DFT results

Crystal & Symmetry & Functional & Remark & Result & measured \\
\hline
KH & P6$_3$/mmc & DFT-r2SCAN & - & mean atomic volume 22.6 Å3/atom & KH (Fm-3m): volume 23.15 Å³/atom (diffraction) \\
La$_2$NiTe$_6$ & Amm2 & DFT-r2SCAN & - & transport spin polarization (negative if minority spins dominate) 0.00 %; smallest principal plasma frequency 0.41 eV; max. eigenvalue of the ω$_p$ tensor 5.12 eV; resistivity scaling figure of merit ρ$_0$ × λ 25.1 10⁻¹⁶ Ω m²; resistivity × electron MFP, best axis 16.4 10⁻¹⁶ Ω m²; rms group velocity of electrons at the Fermi energy 7.33 10⁵ m/s & - \\
SrNd3Te4 & P63mc & r²SCAN, for the best-conducting or the mean polarisation & above a zero of ε1 at 1.97 eV that is too damped to count & lowest plasmon excitation energy (polarization-averaged or polarized along the best-conducting direction) 14.83 eV & - \\
ZnHfN$_2$ & P3m1 & DFT-r2SCAN & - & modulus of elasticity in shear 93 GPa; Young's modulus 243 GPa & - \\
Sc$_2$HfO$_5$ & C2/c & DFT-HSE06 & - & computed minimum direct band gap 5.96 eV; computed band gap with SOC 5.84 eV & - \\
TaWMo$_2$ & Fm$\bar{3}$m & DFT-r2SCAN & - & formation energy from the elements -0.14 eV/atom & - \\
ordered Mg$_2$Sn$_{0.5}$Ge$_{0.5}$S$_3$ & P$\bar{3}$m1 & HSE06+D3 & - & computed energy gap 1.62 eV & - \\
Fe$_8$Co$_3$Ni & P$\bar{3}$m1 & DFT-r2SCAN & - & D$_{calc}$ 8.24 g/cm3; E$_{hull}$ (compound itself excluded from the hull) 56 meV per atom; atomization energy per atom 4.77 eV/atom; total DOS at the Fermi energy 0.50 per eV per atom & - \\
ZnFeO$_2$ & P$\bar{4}$m2 & r²SCAN+U & - & bulk modulus K 139 GPa & - \\
Rh$_2$O$_3$ & Pbca & DD-RSH-CAM with spin-orbit coupling & - & computed E$_g$^dir − E$_g$ (DD-RSH-CAM) 0.01 eV & - \\
Si3As4O12 & C2 & DFT-HSE06 & - & computed energy gap 4.89 eV & - \\
W$_2$MoTc (331) & Fm$\bar{3}$m & DFT-PBEsol & - & surface formation energy 3.43 J/m^2 & - \\
NbV2 & Fd-3m & revTPSS & - & net spin moment 0.00 Bohr magnetons per atom & - \\
Sb$_4$BO$_6$(BO$_3$) & P2$_1$ & HSEsol, of the electrons alone, at long wavelengths & - & refractive index 1.692; birefringence δ 0.269 & - \\
TmHO & P-43m & DFT-r2SCAN & - & phononic thermal conductivity κ$_{ph}$ parallel to the crystallographic a axis at 300 K from the BTE at the r2SCAN level 13.50 W/m-K; component of the lattice thermal conductivity tensor along b at 300 K (DFT-r2SCAN, BTE) 13.50 W/m-K; lattice thermal conductivity along [001] at 300 K obtained by solving the BTE with r2SCAN force constants 13.50 W/m-K; mean free path above which phonons carry half of the heat at 300 K (Boltzmann transport, r²SCAN) 66.0 nm; directionally averaged lattice thermal conductivity κ$_l$ at 300 K for a monoisotopic composition (Peierls–Boltzmann equation, r2SCAN) 13.52 W/m-K; four-phonon contribution to the total scattering rate of heat-carrying phonons at 300 K (BTE, r2SCAN) 4.3 % & - \\
TiSnF$_6$ & Cc & DFT-r2SCAN & - & net spin moment 0.00 Bohr magnetons per atom & - \\